Calculated properties

1. Hf3InN in Cmcm: PBEsol volume 17.4 Å³/atom
2. pyrochlore Lu2O7Ru2: r²SCAN+U volume 11.6 Å³/atom
3. pyrophanite (MnO3Ti): r²SCANh volume 10.8 Å³/atom; vs expt.: volume = 10.89 Å³/atom (diffraction)
4. PbO in P4/nmm: r2SCAN volume 21.2 Å³/atom; vs expt.: volume = 19.68 Å³/atom (77 K, diffraction)
5. I2Pb2Se in R-3m: r²SCAN+rVV10 volume 36.5 Å³/atom
6. CrSe6Ta3 in P6322: r2SCAN volume 20.2 Å³/atom
7. Cu4Ni2P6Sr3 in Immm: r²SCAN+rVV10 volume 16.5 Å³/atom
8. ordered CuAlTe1.5S0.5 in C2: r2SCAN volume 24.8 Å³/atom
9. ScNiGa in C2/m: r2SCAN volume 15.7 Å³/atom
10. AgInTe2 in I-42d, no spin: r²SCAN+rVV10 volume 33.4 Å³/atom; vs expt.: AgInTe2 (I-42d): volume = 33.02 Å³/atom (diffraction)
11. ErCuPb in P63mc: r2SCAN volume 21.8 Å³/atom
12. GeScSe in P-3m1: r²SCAN+rVV10 volume 23.2 Å³/atom